Calculated properties

Crystal; Symmetry; Functional; Volume [Å³ per atom]; expt.
In2GaAlSe6; C2/c; hybrid DFT (HSE06); 26.9; -
Al5As2P2Sb; #44; MACE-MPA-0 (machine-learned potential); 23.2; -
Au2BaSi; #141; DFT (r2SCAN); 28.9; -
Li2SiTeSe2; Cmc21; DFT (r2SCAN); 25.3; -
Ta2ZrSiC4; #156; DFT (PBEsol); 13.4; -
In4Mn4Nb3Ta5; #107; MACE-MPA-0 (machine-learned potential); 17.1; -
Y4CBi2; #69; DFT (PBEsol); 25.8; -
KYTe2; R-3m; DFT (r2SCAN); 35.7; -
IrPd2AgO6; R3; MS1; 11.9; -
Al2CuAgTe4; #121; hybrid DFT (HSE06); 29.1; -
RhCu2Se4; #10; DFT (r2SCAN); 19.2; -
Y3La2; #166; DFT (PBEsol); 32.2; -
CrCuS2; #160; DFT (PBEsol); 15.7; volume 16.35 Å³/atom (300 K, diffraction)
Hg4Zn4SeSTe6; #8; DFT (r2SCAN); 30.1; -
NbWGe4; C2/m; DFT (r2SCAN); 15.6; -
Y2Al3S6; C2; PET-MAD-S 1.6 (machine-learned potential); 20.5; -
Al4Cu2W3; #12; SevenNet-l3i5 (machine-learned potential); 14.5; -
SnGe2Te3; #156; rVV10; 31.0; -
Sr2SnO2S2; C2/m; DFT (PBEsol); 19.5; -
Zn4CdSeTe4; #44; r2SCAN+D3(BJ); 28.0; -
TlCd2AgS4; #121; DFT (r2SCAN); 25.5; -
WPd3; I4/mmm; MACE-MPA-0 (machine-learned potential); 15.2; -
ordered AgBr0.5Cl1.5; #6; rVV10; 25.3; -
Pb2Nb; #70; DFT (r2SCAN); 24.3; -